Simulation summary

Crystal; Symmetry; Method; Formation energy [eV per atom]; observed
As1 In1 Se1; #62; vdW-DF3-opt2; -0.29; -
BaPt(PO4)2; C2/m; r2SCAN+rVV10; -2.26; -
CdI2-type MnI₂; -; r2SCAN+rVV10; -0.81; formation enthalpy = -58 kcal/mol (298 K)
Mg26 Pb1 Se27; #225; r2SCANh; -1.46; -
FeIn(BO3)2; R-3; r2SCAN meta-GGA; -2.20; -
ZrNbAl6; P4/mmm; r2SCAN+rVV10; -0.48; -
2H-SnS₂; -; r2SCAN+rVV10; -0.52; formation enthalpy = -167 kJ/mol (298 K)
Ca7Ge3N2; I4/mmm; r2SCAN meta-GGA; -0.75; -
Al4 Cd1 O7; #15; r2SCAN meta-GGA; -2.95; -
BiCoSb14Te24; Cm; r2SCAN+rVV10; -0.12; -
Al2 Mg1 O4; #63; r2SCAN meta-GGA; -3.16; Al2 Mg1 O4 (cubic, Fd-3m): formation enthalpy = -2312.9 kJ/mol (298 K)
Mg1 O3 Pb1; #148; r2SCAN meta-GGA; -1.77; -
N4 O3 Si3 Y2; #4; r2SCAN+rVV10; -2.42; -
Y16BiMo15O48; P-1; r2SCAN+U; -2.93; -
Ge2 Pt5; #15; r2SCAN meta-GGA; -0.36; -
Cd1 Gd1 Rb1 Se3; #63; r2SCAN+rVV10; -1.56; -
C5 Ti4 W1; #12; r2SCAN meta-GGA; -0.83; -
Ag8In8Te15Br; C2; HSEsol; -0.35; -
zinc-blende CdS; -; r2SCAN meta-GGA; -0.81; formation enthalpy = -147.6 kJ/mol (powder, 298 K, oxide melt drop solution calorimetry)
Pd4AgAu3; I4/mmm; r2SCAN meta-GGA; -0.10; -
Ca1 Rh3; #12; r2SCAN meta-GGA; -0.28; -
In1 Nb1 O3; #148; r2SCAN meta-GGA; -2.30; -
CrIr7; Fm-3m; r2SCAN meta-GGA; -0.13; -
TaMn3Ni12; P4/mmm; r2SCAN meta-GGA; -0.23; -